Task: estimate the hybrid DFT (HSE06) result for V4BaO6 (P4/mmm).
Answer: D(E) averaged from about 0.4 eV below to about 0.4 eV above EF 0.172 states/eV per atom

Task: estimate the TM result for MnSb2O6 (P42/mnm) (remark: not the ground state).
Answer: D(E) averaged from about 0.4 eV below to about 0.4 eV above EF 0.145 states/eV per atom, spin polarization near the Fermi level 80.33 % and maximum site-projected spin moment 4.337 μB
When MnSb2O6 (P321) is measured, the ordered moment is 4.12 μB (for Mn, 6 K, neutron powder diffraction).

Q: What does DFT (PBEsol) give for La5BaSe8 (I-4) (on the lattice of BaLa5S8)?
A: The D(E) averaged from about 0.4 eV below to about 0.4 eV above EF is 0.494 states/eV per atom, the GH is 51.59 GPa, the Young's modulus (Voigt–Reuss–Hill average) is 133.7 GPa, the single-crystal elastic constant C11 is 196.9 GPa, the single-crystal elastic constant C12 is 64.59 GPa and the single-crystal elastic constant C13 is 63.66 GPa.

Q: What does DFT (r2SCAN) give for Sn2Fe (Fddd) (no spin)?
A: The D(E) averaged from about 0.4 eV below to about 0.4 eV above EF is 0.955 states/eV per atom.

Task: estimate the r2SCAN+rVV10 result for Co2Cr2VNb3 (Cmcm).
Answer: D(E) averaged from about 0.4 eV below to about 0.4 eV above EF 0.873 states/eV per atom and energy relative to the ordered I4mm structure -15.69 meV/atom

Q: What does DFT (PBEsol) give for ordered Na0.5Li0.5BaNb2O6 (I4/mmm) (at 3 GPa)?
A: The D(E) averaged from about 0.4 eV below to about 0.4 eV above EF is 0.171 states/eV per atom.

Task: estimate the rSCAN result for W4HfSe10 (P-3m1).
Answer: D(E) averaged from about 0.4 eV below to about 0.4 eV above EF 0.429 states/eV per atom

Q: What does r2SCAN+D3(BJ) give for Ta2TiNb12 (I4/m) (-0.75% uniaxial strain along [001])?
A: The D(E) averaged from about 0.4 eV below to about 0.4 eV above EF is 1.381 states/eV per atom.